First-principles data

- monoclinic In<sub>2</sub>Ga<sub>3</sub>AlP<sub>6</sub> [C2]: GFN1-xTB (tight binding) compression modulus 72 GPa
- CaBeTiPb2 [P4/nmm]: SevenNet-0 (machine-learned potential) compression modulus 57 GPa
- Mg3ZnSe2S2 [P4/mmm]: DFT-PBEsol compression modulus 76 GPa
- K5Sr2As3 [I4/mmm]: DFT-PBEsol compression modulus 20 GPa
- trigonal Al<sub>2</sub>Ga<sub>3</sub>BN<sub>6</sub> [P3m1]: PET-OMat-S (machine-learned potential) compression modulus 195 GPa
- TiGe2O6 [C2]: SevenNet-l3i5+D3(BJ) (machine-learned potential) compression modulus 22 GPa
- MgMn6SnGe5 [P-6m2]: PET-OMat-S (machine-learned potential) compression modulus 105 GPa
- monoclinic Sn<sub>2</sub>PbSi<sub>2</sub>Ge<sub>5</sub> [C2]: MACE-MPA-0 (machine-learned potential) compression modulus 49 GPa
- tetragonal Mg<sub>2</sub>SnSiP<sub>4</sub> [I-4]: DFT-PBE compression modulus 64 GPa
- bcc Ba: DFT-PBE compression modulus 19 GPa [experiment: bulk modulus = 10.3 GPa (300 K)]
- AlInGa6P2As6 [Cm]: PET-OMat-S (machine-learned potential) compression modulus 61 GPa
- cubic CuAg<sub>3</sub>I<sub>4</sub> [P-43m]: GFN1-xTB (tight binding) compression modulus 45 GPa
- orthorhombic Ti<sub>2</sub>N<sub>2</sub>O [Cmc2<sub>1</sub>]: DFT-PBE compression modulus 101 GPa
- Y3LuO6 [R3]: MACE-MPA-0+D3(BJ) (machine-learned potential) compression modulus 144 GPa
- orthorhombic TiTa<sub>2</sub>NbC<sub>4</sub> [Cmmm]: PET-MAD-S 1.6 (machine-learned potential) compression modulus 250 GPa
- cubic BAs [F-43m]: PBE+D3 compression modulus 131 GPa [experiment: bulk modulus = 148 GPa (zinc blende)]